DFT results

Experiment gives NaCl (Fm-3m) a volume of 22.43 Å³/atom (diffraction). Calculations on rock salt NaCl in Fm-3m with DFT (PBEsol) yield a mean atomic volume of 22 Å³/atom.

Calculations on a substitutional N impurity at the O site in OsTiSr2O6 in Fm-3m (substitution level 1/18) with DFT (r2SCAN) yield a lattice parameter a of 7.847 Å, a ⟨d⟩ from the doped site to its 2 NNs of 1.893 Å and a change in cell volume per atom of 0.168 %.

Calculations on a (100)-oriented Ti2Se surface in C2/m (20.6 Å slab) with DFT (LDA) yield an electronic density of states near the Fermi level (within about 0.2 eV) of 1.071 states/eV per atom.

With DFT (r2SCAN), we obtain for a (010)-oriented InCu2Au3 surface in Cmmm (12.9 Å slab) an electronic density of states near the Fermi level (within about 0.2 eV) of 0.298 states/eV per atom.